chalcopyrite CuBS2, +3% (110) biaxial strain by GGA-PBEsol => calculated energy gap 1.72 eV [observed: CuBS2 (I-42d): optical gap 3.61 eV (at an unstated temperature, by diffuse reflectance, on a powder)]
monoclinic ordered Mg0.6Zn0.4O (C2/m, no. 12), biaxially strained by +1.5% in the (010) plane, cell otherwise fixed by DSH => calculated energy gap 5.68 eV
rhombohedral InHfTe2 (R-3m, no. 166) by GGA-PBEsol => calculated energy gap 0.00 eV
tetragonal VRb2F4 (I4/mmm, no. 139), +0.5% (001) biaxial strain by LC-ωPBE => calculated energy gap 8.94 eV
tetragonal PbSiS4 (I-4, no. 82), with the lattice vectors of GeSiS4 by GGA-PBEsol => calculated energy gap 0.59 eV
tetragonal LuYH4 (P4/mmm, no. 123), superlattice with a 1 + 1 repeat by r²SCAN+D3(BJ)-ATM => calculated energy gap 0.00 eV
Zr2Ti2GeSi (P4mm), +2% biaxial strain in the (001) plane by LAK => calculated energy gap 0.00 eV
rhombohedral Tl4PI (R-3m, no. 166), with the lattice vectors of Cs4PI by GGA-PBEsol => calculated energy gap 0.00 eV
rhombohedral V2CSn (R-3m, no. 166) by HSE06 => calculated energy gap 0.00 eV
MgBeGe2As4 (I-4), on the lattice of MgBeSn2As4 by HSE06 => calculated energy gap 0.93 eV
orthorhombic SnAu2Ba2 (Immm, no. 71), +1.5% (100) biaxial strain by LDA (VWN) => calculated energy gap 0.00 eV
orthorhombic CoVZr (Imma, no. 74) by HSE06 (remark: doubtful: it relaxed to a cell whose proportions differ from the given one's by over 8%) => calculated energy gap 0.00 eV
rhombohedral ordered Sc0.25In0.25Al0.5N (R-3m, no. 166), -1.2% (0001) biaxial strain by B3LYP => calculated energy gap 3.11 eV
tetragonal ZrSc2In2 (I4/mmm, no. 139) by GGA-PBEsol => calculated energy gap 0.00 eV
orthorhombic PtSr2O4 (Cmmm, no. 65), with the lattice vectors of Ca2PtO4 by SG4 => calculated energy gap 0.74 eV
trigonal Mo2Ru3Nb4 (P-3m1, no. 164) by HISS+SOC => calculated energy gap 0.00 eV